cubic niobium-three-tin by DFT (r2SCAN) -> lattice constant a 5.304 Å, crystallographic density D$_x$ 8.845 g/cc, average nearest-neighbour interatomic distance 2.730 Å, distance from niobium to the closest atom in its first coordination shell 2.652 Å, longest center-to-vertex distance in the Nb coordination polyhedron 3.248 Å [experiment: a = 5.289 Å (Cr3Si type, 75 at.% Nb), density = 8.92 g/cm³ (Cr3Si type, from X-ray cell, X-ray density)]
ordered Na$_{0.5}$Li$_{0.5}$Sn$_2$Cl$_5$ (I422), at a pressure of 4 GPa by DFT (r2SCAN) -> lattice constant a 7.504 Å, cell parameter along the c axis 12.87 Å, crystallographic density D$_x$ 3.939 g/cc, average nearest-neighbour interatomic distance 2.691 Å, distance from lithium to the closest atom in its first coordination shell 2.932 Å, longest center-to-vertex distance in the Li coordination polyhedron 2.932 Å
Al$_4$C$_5$Zr$_2$ (R-3m), biaxial ε$_∥$ = +0.75%, (10-10) plane by DFT (r2SCAN) -> lattice constant a 3.338 Å, cell parameter along the c axis 41.31 Å, crystallographic density D$_x$ 4.356 g/cc, average nearest-neighbour interatomic distance 2.094 Å, distance from zirconium to the closest atom in its first coordination shell 2.359 Å, longest center-to-vertex distance in the Zr coordination polyhedron 2.396 Å
Mo$_3$S$_6$Te$_2$Zr (P3m1) by r2SCAN+D3(BJ) -> lattice constant a 3.356 Å, cell parameter along the c axis 25.32 Å, crystallographic density D$_x$ 5.557 g/cc, average nearest-neighbour interatomic distance 2.502 Å
SiO2 (Ia-3d) by DFT (PBEsol) -> lattice constant a 13.58 Å, crystallographic density D$_x$ 1.914 g/cc, average nearest-neighbour interatomic distance 1.617 Å, distance from oxygen to the closest atom in its first coordination shell 1.617 Å, longest center-to-vertex distance in the O coordination polyhedron 1.620 Å [experiment: SiO2 (hexagonal): density = 2.65 g/cm³ (298 K)]
MoWPt4Si6 (Pm), -3% biaxial strain in the (001) plane by DFT (r2SCAN) -> lattice constant a 5.335 Å, b-axis length 3.394 Å, cell parameter along the c axis 9.422 Å, crystallographic density D$_x$ 11.96 g/cc, average nearest-neighbour interatomic distance 2.417 Å, distance from molybdenum to the closest atom in its first coordination shell 2.479 Å
pavonite (AgBi$_3$S$_5$) by DFT (r2SCAN) -> lattice constant a 13.49 Å, b-axis length 4.037 Å, cell parameter along the c axis 16.60 Å, crystallographic density D$_x$ 6.602 g/cc, average nearest-neighbour interatomic distance 2.635 Å, conventional unit-cell parameter β 95.23 degrees [experiment: a = 13.305, b = 4.042, c = 16.417 Å (X-ray diffraction, on the paper's own axes), density = 6.8 g/cm³ (pavonite, calculated from X-ray cell)]
Ag$_2$Au$_7$In$_2$ (C2/m), uniaxial [001] strain of +1% by DFT (r2SCAN) (remark: doubtful) -> lattice constant a 9.045 Å, b-axis length 9.825 Å, cell parameter along the c axis 5.399 Å, distance from gold to the closest atom in its first coordination shell 2.742 Å, longest center-to-vertex distance in the Au coordination polyhedron 3.402 Å
ordered In$_{0.6}$Al$_{0.4}$P (C2/m), biaxial ε$_∥$ = +2.4%, (001) plane by DFT (r2SCAN) -> lattice constant a 12.84 Å, b-axis length 3.833 Å, cell parameter along the c axis 9.172 Å, crystallographic density D$_x$ 4.726 g/cc, average nearest-neighbour interatomic distance 2.613 Å, distance from aluminum to the closest atom in its first coordination shell 2.556 Å
Ba2PtNiZn6 (Fm-3m) by DFT (r2SCAN) -> lattice constant a 9.604 Å, crystallographic density D$_x$ 6.903 g/cc, average nearest-neighbour interatomic distance 2.552 Å
ordered Zr$_{0.5}$Ti$_{0.5}$WC$_2$ (C2/m) by DFT (r2SCAN) -> lattice constant a 10.42 Å, b-axis length 3.111 Å, cell parameter along the c axis 5.469 Å, crystallographic density D$_x$ 10.54 g/cc, average nearest-neighbour interatomic distance 2.157 Å, conventional unit-cell parameter β 99.68 degrees
Au$_3$Hf$_5$ (P4/mmm) by DFT (r2SCAN) -> lattice constant a 3.231 Å, cell parameter along the c axis 15.25 Å, crystallographic density D$_x$ 15.47 g/cc, average nearest-neighbour interatomic distance 2.935 Å, distance from hafnium to the closest atom in its first coordination shell 2.907 Å, longest center-to-vertex distance in the Hf coordination polyhedron 3.231 Å
In2TaNbO8 (P2), +2.4% biaxial strain in the (010) plane by DFT (PBEsol) -> lattice constant a 4.961 Å, b-axis length 5.663 Å, cell parameter along the c axis 5.282 Å, crystallographic density D$_x$ 7.066 g/cc, average nearest-neighbour interatomic distance 1.974 Å, distance from tantalum to the closest atom in its first coordination shell 1.911 Å
GeHf$_2$ (I4/mcm), uniaxial [001] strain of +0.5% by DFT (r2SCAN) -> lattice constant a 6.589 Å, cell parameter along the c axis 5.321 Å, crystallographic density D$_x$ 12.35 g/cc, average nearest-neighbour interatomic distance 2.769 Å, distance from germanium to the closest atom in its first coordination shell 2.660 Å, longest center-to-vertex distance in the Ge coordination polyhedron 2.823 Å [experiment: unstrained GeHf2 (CuAl2 type, I4/mcm): a = 6.574, c = 5.361 Å]
O$_5$Pr$_2$S$_2$Zr$_2$ (I4/mmm), biaxial ε$_∥$ = +3%, (001) plane by DFT (PBEsol) -> lattice constant a 4.082 Å, cell parameter along the c axis 23.25 Å, crystallographic density D$_x$ 5.217 g/cc, average nearest-neighbour interatomic distance 2.276 Å, distance from oxygen to the closest atom in its first coordination shell 1.951 Å, longest center-to-vertex distance in the O coordination polyhedron 2.103 Å
CoMnNi$_3$Pt$_4$ (Imm2), biaxial ε$_∥$ = +2%, (001) plane by DFT (PBEsol) -> lattice constant a 3.736 Å, b-axis length 8.132 Å, cell parameter along the c axis 7.818 Å, crystallographic density D$_x$ 14.96 g/cc, average nearest-neighbour interatomic distance 2.557 Å, distance from nickel to the closest atom in its first coordination shell 2.446 Å
AsTe$_2$ (P-3m1) by DFT (PBEsol) -> lattice constant a 4.117 Å, cell parameter along the c axis 5.483 Å, crystallographic density D$_x$ 6.810 g/cc, average nearest-neighbour interatomic distance 2.903 Å
Ag$_2$Cl$_6$KP (R3), biaxial ε$_∥$ = +2%, (0001) plane by hybrid DFT (HSE06) -> lattice constant a 7.478 Å, cell parameter along the c axis 19.94 Å, crystallographic density D$_x$ 2.572 g/cc, average nearest-neighbour interatomic distance 2.416 Å, distance from silver to the closest atom in its first coordination shell 2.507 Å, longest center-to-vertex distance in the Ag coordination polyhedron 3.359 Å
C$_4$H$_5$IN$_2$O (P-1) by HSE06+D3 -> lattice constant a 6.237 Å, b-axis length 7.363 Å, cell parameter along the c axis 7.776 Å, crystallographic density D$_x$ 2.329 g/cc, average nearest-neighbour interatomic distance 1.239 Å, distance from oxygen to the closest atom in its first coordination shell 1.341 Å [experiment: a = 6.526, b = 7.349, c = 7.64 Å (single crystal, 293 K, single-crystal diffraction, on the paper's own axes)]
CuIO$_2$Sr$_2$ (R-3m), biaxial ε$_∥$ = -1.6%, (0001) plane by hybrid DFT (HSE06) -> lattice constant a 4.021 Å, cell parameter along the c axis 30.30 Å, crystallographic density D$_x$ 4.670 g/cc, average nearest-neighbour interatomic distance 2.288 Å, distance from strontium to the closest atom in its first coordination shell 2.417 Å, longest center-to-vertex distance in the Sr coordination polyhedron 2.417 Å
B$_2$Co$_2$Mg (I4/mmm) by DFT (PBEsol) -> lattice constant a 3.429 Å, cell parameter along the c axis 8.127 Å, crystallographic density D$_x$ 5.693 g/cc, average nearest-neighbour interatomic distance 2.097 Å
AuIn$_3$Pt (P2/m) by DFT (r2SCAN) -> lattice constant a 5.751 Å, b-axis length 4.530 Å, cell parameter along the c axis 8.188 Å, crystallographic density D$_x$ 11.48 g/cc, average nearest-neighbour interatomic distance 2.760 Å, conventional unit-cell parameter β 93.04 degrees
CuNi$_4$Pt$_4$ (I4/mmm), biaxial ε$_∥$ = -3%, (110) plane by DFT (PBEsol) -> lattice constant a 7.953 Å, cell parameter along the c axis 3.558 Å, crystallographic density D$_x$ 15.95 g/cc, average nearest-neighbour interatomic distance 2.503 Å, distance from copper to the closest atom in its first coordination shell 2.522 Å, longest center-to-vertex distance in the Cu coordination polyhedron 2.730 Å
F$_6$NbPb (Fm-3m) by DFT (r2SCAN) -> lattice constant a 8.868 Å, crystallographic density D$_x$ 3.944 g/cc, average nearest-neighbour interatomic distance 2.039 Å